Calculations on Hf2N2Se (10-11) (#164) (thickness t = 5.6 Å) with PET-OMat-S (machine-learned potential) yield a surface energy per unit area of 1.65 J/m^2.

In experiments on the (110) surface of AlSb (F-43m), the ionisation energy is 5.22 eV ((110) face). With TPSS, we obtain for a (110) slab of AlSb (aluminium antimonide) (thickness t = 4.4 Å) a VBM depth below vacuum of 5.17 eV.

Calculations on a two-dimensional (2D) nanosheet of ordered W0.5Mo0.5S2 (#6) (3L) with HSE06@PBE (remark: doubtful) yield a VBM depth below vacuum of 5.44 eV.

Calculations on RbO (#71) with GGA-PBEsol yield a hole eff. mass (directional harmonic avg.) of 2.470 m_e and a maximum zone-centre phonon frequency ω_max of the modelled cell of 842.2 cm⁻¹.

With rev-vdW-DF2, we obtain for ordered WSe0.75Te1.25 (#6) a near-Fermi-level density of states (DOS, window half-width ≈ 0.4 eV) of 0.261 states/eV per atom.

Calculations on zinc blende indium mononitride (110) (thickness t = 7.1 Å) with GGA-PBE yield a surface energy per unit area of 1.25 J/m^2.

Calculations on alpha-plumbous fluoride (010) (#62) (thickness t = 5.8 Å) with GGA-PBEsol yield a surface energy per unit area of 0.34 J/m^2.

With revPBE, we obtain for Va_V^{0} in TiVCu3In3 (#99) (periodic cell with 32 atoms) a near-Fermi-level density of states (DOS, window half-width ≈ 0.4 eV) of 0.623 states/eV per atom, a degree of spin polarisation around EF of 5.06 %, a total magnetization of the cell of 6.024 μB and a maximum atom-resolved spin moment of 1.901 μB.

Calculations on the (11-20) surface of Nb2BP (P63/mmc) (8.4 Å film) with PET-MAD-S 1.6 (machine-learned potential) yield a surface energy per unit area of 3.02 J/m^2.

With SevenNet-0 (machine-learned potential), we obtain for Ta2VC3 (010) (#15) (thickness t = 13.9 Å) a surface energy per unit area of 2.66 J/m^2.

Calculations on a (111)-oriented film of Sc3In (approx. thickness 8 Å, Cd instead of the outermost In) with GGA-PBEsol yield a calculated bandgap energy of 0.00 eV.

Calculations on CuPt-ordered Ga0.5Al0.5As (11-20) (thickness t = 4.1 Å) with PET-OMAD-S (machine-learned potential) yield a surface energy per unit area of 0.62 J/m^2.

Calculations on SnGeSeTe (11-20) (#160) (thickness t = 6.3 Å) with HSE03 yield a calculated Eg (direct) of 0.776 eV.

With PBE0@PBE, we obtain for ordered Sn0.5Si0.5O2 (100) (#113) (thickness t = 6.8 Å) a calculated bandgap energy of 4.71 eV.

Calculations on Cd2Mn3Te5 (11-20) (#160) (thickness t = 9.0 Å) with GGA-PBEsol (remark: not the ground state) yield a total magnetic moment per atom of 1.50 Bohr magnetons per atom.

Calculations on Vac_C^{0} (site 3 of 4) in MoSi3C4 (#156) (periodic cell with 32 atoms) with GGA-PBEsol yield a near-Fermi-level density of states (DOS, window half-width ≈ 0.4 eV) of 0.353 states/eV per atom.

With GGA-PBE, we obtain for Sr3CrN3 (#176) a volume per atom of 19.8 Å³ per atom.

With DFT-LDA, we obtain for a neutral O vacancy (next to 3 Al) in sillimanite (Al2SiO5) (Pnma) (32-atom cell, from the pure elements) (remark: doubtful: it includes the strain energy of another functional's geometry) a defect formation enthalpy ΔHf of 7.45 eV.

With r2SCAN meta-GGA, we obtain for C_B in orthorhombic osmium diboride (#59) (x_C = 12.5%) a near-Fermi-level density of states (DOS, window half-width ≈ 0.4 eV) of 0.236 states/eV per atom.

Calculations on ZrTaW2Si8 (#21) with SCAN yield a calculated bandgap energy of 0.00 eV.

With optB88-vdW, we obtain for a sheet of FeOCl (Pmmn) (2 layers) (remark: not the ground state) a total magnetic moment per atom of 1.41 Bohr magnetons per atom.

Calculations on rhombohedral elemental antimony (11-20) (thickness t = 6.6 Å) with r2SCAN meta-GGA yield a VBM depth below vacuum of 4.84 eV.

With PET-OMat-S (machine-learned potential), we obtain for Va_C^{0} (next to 2 Nb, 1 Ta and 3 V) in VTaNbC3 (#2) (24-atom cell, chemical potentials of the pure elements) a defect formation enthalpy ΔHf of -0.27 eV.

With GGA-PBE, we obtain for Bi_Ti in ilmenite-type zinc metatitanate (#148) (1 out of 8) a total magnetization of the cell of 1 μB and a maximum atom-resolved spin moment of 0.145 μB.